Calculated properties

At the r²SCAN+rVV10 level, trigonal LiMgAlF6 (P321) shows a bulk modulus of 90 GPa. At the r²SCAN+rVV10 level, the (110) facet of orthorhombic Au4HgIn3 (Pmm2) shows a surface energy per unit area of 0.80 J m-2. At the r²SCAN level, tetragonal MgMnTe2 (I-42d) shows a theoretical band-gap energy of 2.52 eV. According to r²SCAN, with independent particles, hcp Y (P63/mmc) has an optical constant k of the film at 248 nm of 1.55 and a n_film(248 nm) of 1.31. At the r²SCANh level, montroydite (mercury oxide) (remark: without LO-TO splitting) shows a highest Γ-point phonon frequency of 613 cm^-1. At the r²SCAN level, Ti7Sn3O20 (Cmmm) (remark: without LO-TO splitting) shows a highest Γ-point phonon frequency of 794 cm^-1. According to r²SCAN+rVV10, monoclinic Bi3Se4Br (C2/m) has a mean atomic volume of 28.8 Å^3/atom. At the r²SCAN+U level, monoclinic Ag2CuTiO4 (P2/m) shows a thermal-conductivity-weighted median phonon mean free path Λ50 at 300 K (Boltzmann transport, r2SCAN with Hubbard U) of 15.3 nm and a r2SCAN+U BTE 4ph share of heat-carrying phonon scattering at T = 300 K of 20.0 %. At the r²SCAN level, Cu2MnTe3 (P21/m) shows a maximum local magnetic moment of 3.90 μ_B, a magnetization of 0.28 T, a magnitude of the spin polarization at the Fermi level of 54 % and an energy of the lowest non-ferromagnetic order relative to the ferromagnetic state of 17 meV per magnetic atom. According to HSE, cubic indium zinc sulfide (Fd-3m) has a theoretical band-gap energy of 2.37 eV. Experimentally, ZnIn2S4 (Fd-3m) has a band gap of 2.0 eV (powder, UV-vis absorption edge). According to r²SCAN+rVV10, diamond (carbon) has a mean atomic volume of 5.6 Å^3/atom. Measurements on it find a volume of 5.67 Å³/atom (303 K, diffraction). According to r²SCAN, the (013) facet of inverse spinel diiron nickel tetraoxide (Imma) has a surface energy per unit area of 1.57 J m-2. At the r²SCAN+rVV10 level, orthorhombic HgCdPCl (Pna21) shows a rigidity modulus of 7 GPa and a Young's modulus of 18 GPa. According to the Boltzmann equation for a metal (on r²SCAN's electron-phonon coupling, with PBEsol's spin-orbit correction), tetragonal BaZnSn3 (I4mm) has an electron MFP at 300 K (r²SCAN, incl. SOC correction if any) of 7.2 nm, a phonon-limited electrical resistivity at 300 K (r2SCAN, including any spin-orbit correction) of 23.21 μΩ·cm, an electrical resistivity of a square nanowire 8 nm wide at 300 K (r2SCAN, with any SOC correction) of 26.5 μΩ·cm, an electron transport relaxation time τtr at 300 K (Drude model, r2SCAN, incl. any SOC correction) of 6.7 fs, a ρ_max/ρ_min over crystal directions of 9.94 and an e-ph-limited resistivity at 300 K, minimised over current direction of 16.25 μΩ·cm. According to r²SCAN+U with independent particles and r²SCAN+U's gap, at long wavelengths, LaCrO4Cl (P21/c) has a static birefringence Δn (IPA) of 0.083 and a static refractive index in the independent-particle approximation of 2.20. At the r²SCAN+rVV10 level, orthorhombic BiSc3Te2 (Immm) shows a rigidity modulus of 37 GPa and a Young's modulus of 93 GPa.